At the r²SCAN with independent particles and HSE06's gap, at long wavelengths level, RbBaLaTi3O9 (Cm, No. 8) (gap: HSE06, wavelength: 1550, thickness: 500) shows a long-wavelength refractive index (IPA) of 2.22 and an independent-particle birefringence Δn in the long-wavelength limit of 0.053.

At the r²SCAN with independent particles and G0W0's gap, at long wavelengths level, TiNbSbO6 (C2, No. 5) (gap: G0W0, wavelength: 589, thickness: 500) shows a long-wavelength refractive index (IPA) of 2.30 and an independent-particle birefringence Δn in the long-wavelength limit of 0.078.

At the r²SCAN with independent particles and HSE06's gap, at long wavelengths level, AsPSe3 (P3, No. 143) (gap: HSE06, wavelength: 589, thickness: 50) shows a long-wavelength refractive index (IPA) of 3.22 and an independent-particle birefringence Δn in the long-wavelength limit of 0.308.

According to r²SCAN with independent particles and HSE06's gap, at long wavelengths, BaTeI (C2/m) (gap: HSE06, wavelength: 589, thickness: 500) has a long-wavelength refractive index (IPA) of 2.75 and an independent-particle birefringence Δn in the long-wavelength limit of 0.708.

According to r²SCAN with independent particles and HSE06's gap, at long wavelengths, ReAlSi (P4/nmm, No. 129) (gap: HSE06, wavelength: 589, thickness: 500) has a long-wavelength refractive index (IPA) of 3.95 and an independent-particle birefringence Δn in the long-wavelength limit of 0.237.

According to r²SCAN+rVV10 with independent particles and HSE06's gap, at long wavelengths, Li2HgSiTe4 (I-42m, No. 121) (gap: HSE06, wavelength: 2000, thickness: 500) has a long-wavelength refractive index (IPA) of 2.75 and an independent-particle birefringence Δn in the long-wavelength limit of 0.142.

At the r²SCAN with independent particles and HSE06's gap, at long wavelengths level, thallium hexafluorosilicate (Fm-3m, No. 225) (gap: HSE06, wavelength: 589, thickness: 500) shows a long-wavelength refractive index (IPA) of 1.64 and an independent-particle birefringence Δn in the long-wavelength limit of 0.000. Measurements on it find a refractive index of 1.546 (powder, at 589 nm, grain immersion in white light).

At the r²SCAN+rVV10 with independent particles and HSE06's gap, at long wavelengths level, Cs2CdI2Cl2 (I4/mmm, No. 139) (gap: HSE06, wavelength: 589, thickness: 500) shows a long-wavelength refractive index (IPA) of 1.85 and an independent-particle birefringence Δn in the long-wavelength limit of 0.081.

At the r²SCAN+rVV10 with independent particles and HSE06's gap, at long wavelengths level, 3R-indium monoselenide (gap: HSE06, wavelength: 589, thickness: 500) shows a long-wavelength refractive index (IPA) of 2.75 and an independent-particle birefringence Δn in the long-wavelength limit of 0.181.

According to r²SCAN+rVV10 with independent particles and HSE06's gap, at long wavelengths, Ca2Ag2Sn2Te5 (P-3m1) (gap: HSE06, wavelength: 589, thickness: 500) has a long-wavelength refractive index (IPA) of 3.61 and an independent-particle birefringence Δn in the long-wavelength limit of 0.127.

At the r²SCAN with independent particles and G0W0's gap, at long wavelengths level, Ba3LuSb2O9 (Immm) (gap: G0W0, wavelength: 297, thickness: 500) shows a long-wavelength refractive index (IPA) of 2.05 and an independent-particle birefringence Δn in the long-wavelength limit of 0.015.

At the r²SCAN with independent particles and HSE06's gap, at long wavelengths level, NaCa4Nb3S12 (P21/c, No. 14) (gap: HSE06, wavelength: 589, thickness: 500) shows a long-wavelength refractive index (IPA) of 2.24 and an independent-particle birefringence Δn in the long-wavelength limit of 0.125.

At the r²SCAN with independent particles and r²SCAN's gap, at long wavelengths level, CaNb2WSe6 (P-62m, No. 189) (gap: own, wavelength: 589, thickness: 500) shows a long-wavelength refractive index (IPA) of 3.39 and an independent-particle birefringence Δn in the long-wavelength limit of 0.778.

At the r²SCAN with independent particles and HSE06's gap, at long wavelengths level, AgSiF5 (I-4) (gap: HSE06, wavelength: 589, thickness: 500) shows a long-wavelength refractive index (IPA) of 1.45 and an independent-particle birefringence Δn in the long-wavelength limit of 0.020.

According to r²SCAN with independent particles and HSE06's gap, at long wavelengths, calcium imide (R3m, No. 160) (gap: HSE06, wavelength: 589, thickness: 500) has a long-wavelength refractive index (IPA) of 2.02 and an independent-particle birefringence Δn in the long-wavelength limit of 0.068.

At the r²SCAN+rVV10 with independent particles and HSE06's gap, at long wavelengths level, delafossite copper gallium oxide (R-3m, No. 166) (gap: HSE06, wavelength: 290, thickness: 500) shows a long-wavelength refractive index (IPA) of 2.14 and an independent-particle birefringence Δn in the long-wavelength limit of 0.231.

According to r²SCAN with independent particles and HSE06's gap, at long wavelengths, KGa3 (I-4m2, No. 119) (gap: HSE06, wavelength: 1550, thickness: 500) has a long-wavelength refractive index (IPA) of 4.99 and an independent-particle birefringence Δn in the long-wavelength limit of 0.588.

At the r²SCAN with independent particles and HSE06's gap, at long wavelengths level, KBr2F (Pmc21) (gap: HSE06, wavelength: 589, thickness: 500) shows a long-wavelength refractive index (IPA) of 1.79 and an independent-particle birefringence Δn in the long-wavelength limit of 0.405.

At the r²SCAN with independent particles and HSE06's gap, at long wavelengths level, TiSnO4 (P2/c) (gap: HSE06, wavelength: 589, thickness: 500) shows a long-wavelength refractive index (IPA) of 2.17 and an independent-particle birefringence Δn in the long-wavelength limit of 0.059.